Calculated properties

Within r²SCAN, Sc$_{3}$Nb$_{2}$N$_{4}$S$_{2}$ in #166 is found to have a modulus of elasticity in shear of 60 GPa and an E-modulus of 146 GPa.
Within HSE06, Mo2O3 in Pbcn is found to have a calculated bandgap energy of 1.80 eV.
Within r²SCAN, SrTiSiO$_{5}$ in #15 is found to have a modulus of elasticity in shear of 60.6 GPa and an E-modulus of 159 GPa.
KBF$_{4}$ in #198 was studied in HSE06, where its calculated bandgap energy equals 10.25 eV.
Within r2SCAN+rVV10, CeThO$_{4}$ in #141 is found to have a volume of 13.9 Å³/atom.
The (11-22) surface of CoMnTe2 in P-3m1 was studied in r²SCAN, where its γ$_{surf}$ equals 0.53 J m-2.
Within r²SCAN, Rh$_{2}$ZnTe in #129 is found to have a D$_{calc}$ of 8.49 g/cm3, an energy above the convex hull of competing phases of 29 meV per atom, a cohesive energy of the solid of 4.04 eV atom⁻¹ and a DOS at the Fermi level of 0.32 per eV per atom.
Sc$_{3}$Hf$_{2}$N$_{5}$ in #139 was studied in r²SCAN, where its formation enthalpy equals -2.14 eV atom⁻¹.
The (010) surface of Mg8Cd8Sn16P31N in P1 was studied in r²SCAN, where its γ$_{surf}$ equals 0.76 J m-2.
Cu$_{7}$RuV$_{8}$O$_{32}$ in #12 was studied in r2SCAN+U+rVV10 (remark: the magnetic order is undecided), where its magnetization M equals 0.02 μ_B/atom.
Within r²SCAN, a neutral missing O atom (VO) in Ba$_{4}$Pt$_{6}$O$_{19}$ in #197 (O-rich chemical potentials) is found to have an E$_{f}$ of -0.70 eV.
NaSr$_{3}$Fe$_{8}$As$_{8}$ in #12 was studied in r²SCAN, where its compression modulus equals 57 GPa.
The (0 0 1) face of V$_{2}$RuPd in #129 was studied in r²SCAN (remark: on (001), O next to Pd, H to Pd and V), where its r2SCAN dissociative adsorption energy of H$_{2}$O (adjacent fragments) equals 0.20 eV.
Ba$_{2}$Sb in #139 was studied in GGA-PBEsol, where its modulus of elasticity in shear equals 15 GPa and its E-modulus equals 38 GPa.
Within r²SCAN, the (1 1 0) face of MnGe$_{2}$O$_{6}$ in #136 is found to have a VBM depth below vacuum (semi-local functional) of 8.08 eV and a depth of the conduction band minimum below the vacuum level in semilocal DFT of 6.35 eV.
As measured, Sr2FeO4 (I4/mmm) has an ordered moment of 2.65 μB (for Fe, 1.8 K, neutron powder diffraction). Ruddlesden-Popper Sr$_{2}$FeO$_{4}$ was studied in r²SCAN (remark: the magnetic order is undecided), where its highest magnetic moment on any atom equals 3.14 μ_B, its μ_0M_s equals 0.49 T, its absolute value of the spin polarization at E$_{F}$ equals 35 % and its energy of the lowest non-ferromagnetic order relative to the ferromagnetic state equals 1 meV per magnetic atom.
Heusler Co$_{2}$MnSi (double counting: fixed, kelvin: 600) was studied in r2SCAN+DMFT at 600 K with a fixed double counting, where its magnetic-ion contribution to the states at the poorer edge of the DMFT gap (0 if there is no gap or a wide band sets it) equals 0.00 %.
Within derived from HSE06, and from the study of a defect (r2SCAN, against HSE06's band edges, with one trapped carrier's self-interaction removed), Ge on As's site in CsAlAs2Se5 in P1 is found to have a ΔE between dopant acceptor level E$_{A}$ and nearest band edge of 1.23 eV.
Within r²SCAN, Ba$_{2}$CaZrH$_{2}$O$_{4}$ in #127 is found to have a formation enthalpy of -2.59 eV atom⁻¹.
Within r²SCAN, a neutral missing O atom (VO) in La$_{2}$CuAlO$_{6}$ in #148 is found to have a change in net magnetic moment per vacancy of 0.39 μ_B.
SrY$_{2}$Ga$_{2}$O$_{7}$ in #139 was studied in r2SCAN+rVV10, where its magnetization M equals 0.00 μ_B/atom.
Within PBE0, Li$_{2}$BeO$_{2}$ in #122 is found to have a formation enthalpy of -2.30 eV atom⁻¹.
Within r2SCAN+rVV10, BaHf3Sb4 in Fmmm is found to have a modulus of elasticity in shear of 37 GPa and an E-modulus of 92 GPa.
LaInSe$_{2}$ in #166 was studied in r²SCAN, where its formation enthalpy equals -1.55 eV atom⁻¹.
K$_{2}$BaAu$_{4}$ in #166 was studied in r²SCAN, where its D$_{calc}$ equals 6.54 g/cm3, its energy above the convex hull of competing phases equals 25 meV per atom, its cohesive energy of the solid equals 3.01 eV atom⁻¹ and its DOS at the Fermi level equals 0.34 per eV per atom.
Within r²SCAN, Al12O17 in P63mc is found to have a formation enthalpy of -3.11 eV atom⁻¹.
HgInP$_{2}$ in #115 was studied in r2SCAN+rVV10, where its formation enthalpy equals 0.07 eV atom⁻¹.
In$_{12}$Ga$_{11}$Ge$_{2}$P$_{23}$ in #25 was studied in r2SCANh, where its magnetization M equals 0.00 μ_B/atom.
Within r²SCAN, MgMnW₃N₅ in P3m1 is found to have a D$_{calc}$ of 11.70 g/cm3, an energy above the convex hull of competing phases of 85 meV per atom, a cohesive energy of the solid of 5.97 eV atom⁻¹ and a DOS at the Fermi level of 0.14 per eV per atom.
Within the study of a defect in DD-RSH-CAM (with r2SCAN+rVV10's lattice and size correction), H at an interstitial site (H$_\text{i}$) in AsON in #24 is found to have a DD-RSH-CAM donor level of H$_{i}$ below the conduction band minimum of 1.92 eV, a defect acceptor ionization energy E$_{A}$ − E$_{V}$ from DD-RSH-CAM of 4.03 eV, a DD-RSH-CAM energy separation between the deepest defect level and the nearer of the VBM and CBM of 1.92 eV and a DD-RSH-CAM formation energy of H_i⁺ at the VBM referenced to H$_{2}$ gas of -2.82 eV.
Co$_{8}$Si in #139 was studied in r²SCAN, where its modulus of elasticity in shear equals 88 GPa and its E-modulus equals 230 GPa.
Within r2SCAN+rVV10, the Rb₄AsBr₃ (012) surface in P2₁ is found to have a γ$_{surf}$ of 0.21 J m-2.